Simulation summary

PBEsol run on CaNiSi2 (R3m) finished: mean atomic volume = 17 Å^3/atom
HSE06+D3(BJ) run on F4Nb (I4/mmm, #139) finished: mean atomic volume = 13 Å^3/atom
PET-OMat-S (machine-learned potential) run on HfMo4Ta (P-3m1, #164) finished: mean atomic volume = 17 Å^3/atom
LDA run on BiLaPd (F-43m, #216) finished: mean atomic volume = 26 Å^3/atom
HSEsol run on SrPtGe3 (Fmm2) finished: mean atomic volume = 20 Å^3/atom
PBEsol run on Hf2CN (P4/nmm) finished: mean atomic volume = 12 Å^3/atom
PBEsol run on AlAuZr (P63/mmc, #194), -1.5% uniaxial deformation along [11-20] finished: mean atomic volume = 18 Å^3/atom
r²SCAN+D3(BJ) run on Hf2Se8SnTi (C2/m, #12) finished: mean atomic volume = 25 Å^3/atom
r2SCAN run on CoPdAg2In (P3m1) finished: mean atomic volume = 18 Å^3/atom
LDA run on As2Cd (I4122, #98), -1.5% uniaxial deformation along [110] finished: mean atomic volume = 24 Å^3/atom
GAM run on AgCs5O2Te (P4/mmm, #123) finished: mean atomic volume = 43 Å^3/atom
Stillinger-Weber (force field) run on Cd2S3SeZn2 (C2, #5) finished: mean atomic volume = 23 Å^3/atom
PET-OMat-S (machine-learned potential) run on B2F10Li3Na (C2/m, #12) finished: mean atomic volume = 11 Å^3/atom
SevenNet-l3i5 (machine-learned potential) run on FePt4Ru (Cmmm, #65) finished: mean atomic volume = 15 Å^3/atom
r²SCAN+D3(BJ) run on AgSCO3F3 (R-3) finished: mean atomic volume = 14 Å^3/atom; vs observed: volume 14.78 Å³/atom (100 K, diffraction)
r2SCAN run on RuW2N3 (Cm) finished: mean atomic volume = 11 Å^3/atom
WC run on magnesite (MgCO3) (R-3c), +1.5% biaxial strain in the (0001) plane finished: mean atomic volume = 10 Å^3/atom; vs observed: unstrained MgCO3 (R-3c): volume 9.30 Å³/atom (diffraction)
OFR2 run on Ni2TaAl3 (Cmmm) finished: mean atomic volume = 13 Å^3/atom
PET-OMat-S (machine-learned potential) run on CdNi2Si2 (I4/mmm, #139) finished: mean atomic volume = 15 Å^3/atom
r²SCAN+SOC run on InAl3N2P2 (P3m1) finished: mean atomic volume = 17 Å^3/atom
PET-OMat-S (machine-learned potential) run on Mg2ZnCdSe4 (Cm) finished: mean atomic volume = 27 Å^3/atom
PET-OMat-S (machine-learned potential) run on Rb2NaRhI4Br2 (C2/m), at 4 GPa finished: mean atomic volume = 31 Å^3/atom
HSE06 run on NiAs-type CuSn, (0001) plane strained biaxially by -1% finished: mean atomic volume = 19 Å^3/atom; vs observed: unstrained CuSn (P63/mmc): volume 19.33 Å³/atom (diffraction)
PBEsol run on Ge2HfO8Zr (I-4m2, #119) finished: mean atomic volume = 12 Å^3/atom
rev-vdW-DF2 run on ClTl (Cmcm, #63) finished: mean atomic volume = 30 Å^3/atom; vs observed: ClTl (Pm-3m): volume 29.68 Å³/atom (diffraction)
r2SCAN run on La3Sn (I4/mmm, #139) finished: mean atomic volume = 32 Å^3/atom; vs observed: La3Sn (Pm-3m): volume 33.65 Å³/atom (diffraction)
PET-OMat-S+D3(BJ) (machine-learned potential) run on ordered HfSe1.5S0.5 (P-3m1, #164) finished: mean atomic volume = 24 Å^3/atom
r2SCAN run on Pb2ZnSnS4 (Pmm2) finished: mean atomic volume = 24 Å^3/atom
PET-OMat-S (machine-learned potential) run on BaCuP (I41md, #109) finished: mean atomic volume = 24 Å^3/atom
SevenNet-l3i5 (machine-learned potential) run on AuCuK2S2 (C2/m, #12) finished: mean atomic volume = 31 Å^3/atom
HISS run on MgSe3Te2Zn4 (R3m, #160) finished: mean atomic volume = 26 Å^3/atom
PET-OMat-S (machine-learned potential) run on Al3As3GaP (Amm2, #38), (001) plane strained biaxially by -3% finished: mean atomic volume = 22 Å^3/atom